DFT results

crystal, symmetry, functional, calculated VBM–CBM gap [eV], measured
Pd₃Tl₂Se₂, "R3̄m, rhombohedral", r2SCAN meta-GGA, 0.00, -
KSn₂Se₄, "Cm, monoclinic", DD-r2SCANH with spin-orbit coupling, 2.50, -
Tc7Fe3, P21, r2SCAN meta-GGA, 0.00, -
Sr2RhTaO6, I4/m, r2SCANh, 2.60, -
Tl₃BSe₃, "P2₁/m, monoclinic", r2SCANh, 1.74, -
AgCrP₂S₆ (silver chromium thiophosphate), "C2/c, monoclinic", HSE06 hybrid DFT, 1.81, "AgCrP2S6 (P2/c): optical gap = 1.32 eV (300 K, absorption onset from transmission and reflection)"
V₁₅P₆₄S, "C2, monoclinic", HSE06 hybrid DFT, 0.60, -
CdGe2O5, P-1, r2SCAN meta-GGA, 2.37, -
Na₃ScBr₆, "P3̄1c, trigonal", HSE06 hybrid DFT, 4.80, -
Sr₂VO₄Cl, "Pbcm, orthorhombic", DD-r2SCANH with spin-orbit coupling, 6.95, -
Rb₂CdSiSe₄, "I4̄2m, tetragonal", HSE06 hybrid DFT, 3.37, -
Na₁₅Pt₈InH₁₆F₆₄, "C2, monoclinic", HSE06 hybrid DFT, 1.99, -